Computed values

ordered In0.5Ga0.5S [P63mc, hexagonal] | DFT-HSE06 | computed band gap 1.95 eV
calcite-type AlBO3 | HSE06+D3 | computed band gap 8.01 eV
KAg3Sn4Ge3Si3As12 [R3, rhombohedral], temperature: 300, bands: hse06, carriers: holes, doping: 19 | strained cells' stresses (r²SCAN+rVV10) | longitudinal modulus, as AMSET was given it 76 GPa
V2SiO4 [Fd-3m], temperature: 300, grain: 20 | r²SCAN+U (remark: without scattering by spins) | lattice thermal conductivity in its best direction at 300 K by the Boltzmann equation in r2SCAN+U 35.50 W/(m K) | mean lattice thermal conductivity with one isotope of each element at 300 K by the Boltzmann equation in r2SCAN+U 35.57 W/(m K) | lattice thermal conductivity along a at 300 K by the Boltzmann equation in r2SCAN+U 35.50 W/(m K) | lattice thermal conductivity along b at 300 K by the Boltzmann equation in r2SCAN+U 35.50 W/(m K) | lattice thermal conductivity along c at 300 K by the Boltzmann equation in r2SCAN+U 35.50 W/(m K)
K2MgH2F2 [I4/mmm, tetragonal] | DFT-r2SCAN | magnetic moment 0.00 μB per atom
TlCu3S2 [P-3m1, trigonal], temperature: 900, carriers: holes, doping: 19 | AMSET, without screening, in r²SCAN with spin-orbit coupling | mobility of holes at 900 K by AMSET 2 cm²/(V s) | Seebeck coefficient with 10¹⁹ holes per cm³ at 900 K by AMSET 560 μV/K | peak power factor with holes at 900 K by AMSET 9.9 μW/(cm K²)
MgZr2N3 [Immm] | DFT-r2SCAN | density 5.94 g/cm³ | cohesive energy 6.30 eV/atom | states at Fermi level 0.197 per eV per atom
Ta6C5 [R-3m, rhombohedral] | r²SCAN+D4 | bulk modulus 317 GPa
HgBr2 [Fd-3m, cubic] | r²SCAN+rVV10 | volume 30.1 Å³ per atom; vs experiment: HgBr2 (Cmc21): volume = 32.73 Å³/atom (diffraction)
CdZnGa3As3S2 [Cmc21, orthorhombic] | DFT-r2SCAN | bulk modulus 70 GPa
(001) Ta2W3GeSi9 surface [I4mm, tetragonal] | r²SCAN+rVV10 | surface energy 2.06 J/m²
Ag2CuTaTe4 [P-42m, tetragonal], temperature: 300 | Boltzmann equation in r²SCAN | mean lattice thermal conductivity at 300 K by the Boltzmann equation in r2SCAN 2.66 W/(m K) | lattice thermal conductivity in its worst direction at 300 K by the Boltzmann equation in r2SCAN 2.38 W/(m K) | ratio of the best direction's lattice thermal conductivity to the worst's at 300 K by the Boltzmann equation in r2SCAN 1.36 | mean width of the phonons, as a share of their frequency, at 300 K by the Boltzmann equation in r2SCAN 2.46 % | share of the lattice thermal conductivity that is tunnelling between modes at 300 K by the Boltzmann equation in r2SCAN 1.49 %